Simulation summary

HSE06, as a correction to r2SCAN gives the Cs2Rb6K6Si4Te3F24(0001) surface in R-3m (remark: about 0.8 eV more on a face of like energy) an electron affinity (EA) from the HSE06 hybrid functional of -0.12 eV and a HSE06 ionization potential of the most stable surface of 2.94 eV.
HSE06 gives AgZn6AlTe2S6 in Pmn21 a theoretical band gap with SOC of 2.76 eV.
r2SCAN predicts that the half-Heusler NbCoSb(1 1 0) surface has a surface energy σ of 1.10 J m⁻².
r2SCAN predicts that Li12Cu5MgAl15Se7S25 in P1 has a cell volume per atom of 20.1 A^3/atom.
r2SCAN+rVV10 gives Li2LuBiTe4 in P2/m a cell volume per atom of 28.4 A^3/atom.
r2SCAN gives sodium germanate in Cmc21 a self-trapped hole (STH) binding energy of 0.82 eV and a position of the hole polaron level relative to the valence band edge of 2.00 eV.
r2SCAN+U+rVV10 gives neutral V_O in cobalt aluminate in Pnma a net moment change per monovacancy (ΔM_vac) of 0.00 μ_B.
r2SCANh gives YbHf6O10N2 in P1 a theoretical direct band gap of 1.35 eV, a theoretical band gap with SOC of 0.98 eV, a calculated density of 10.29 g cm⁻³ and an energy above the lowest-energy combination of other phases of 45 meV/atom.
r2SCAN gives Sc5Al3 in P63/mcm an E_f of -0.34 eV atom⁻¹.
r2SCAN gives Rh7PdZn6Te in P4mm an E_f of -0.40 eV atom⁻¹.
HSE06 gives ZnO2 in Pa-3 a theoretical band gap of 4.52 eV. Measurements on ZnO2 (Pa-3) find a band gap of 4.6 eV (nanostructure, optical absorption).
r2SCAN+rVV10 predicts that GdIn15Ge8Te48 in P1 (remark: the magnetic order is undecided) has a maximum atomic magnetic moment μ_max of 7.04 μ_B, a magnetisation μ0M of 0.04 T and a magnetic energy difference ΔE = E_other − EFM (lowest-energy other order) of 0.0 meV per magnetic atom.